Compound & Symmetry & Functional & Remark & ΔEf [eV per atom] & measured \\
\hline
Sc4TaP3N2 & #44 & MACE-MPA-0 (machine-learned potential) & - & -1.3 & - \\
SrCoO6At & #149 & HSE06 hybrid DFT & - & -1.2 & - \\
In8P7N & #156 & HSE06 hybrid DFT & doubtful: it includes the strain energy of another functional's geometry & -0.2 & - \\
CoGa3 & P42/mnm & PET-OMat-S (machine-learned potential) & - & -0.3 & formation enthalpy -118 kJ/mol (give or take 0.023, by high-temperature direct synthesis calorimetry) \\
V2AuS4 & #44 & PET-OMAD-S (machine-learned potential) & - & -0.9 & - \\
Ca2Co2BC & #74 & DFT-LDA & doubtful: it includes the strain energy of another functional's geometry & -0.3 & - \\
Co5Al & #189 & HSE06 hybrid DFT & doubtful: it includes the strain energy of another functional's geometry & 0.0 & - \\
Fe2Si & P4/mmm & SevenNet-0 (machine-learned potential) & - & -0.4 & Fe2Si (phase not stated): formation enthalpy -77.9 kJ/mol \\
K2CdSnS4 & #82 & DFT-LDA & doubtful: it includes the strain energy of another functional's geometry & -0.9 & - \\
Li2OsCl6 & #148 & r2SCAN meta-GGA & doubtful: it includes the strain energy of another functional's geometry & -1.3 & - \\
ordered In0.75Al0.25Sb0.5As0.5 & #38 & DFT (PBEsol) & - & -0.1 & - \\
BaSr2CaSb2O & #107 & DFT (PBEsol) & - & -1.6 & - \\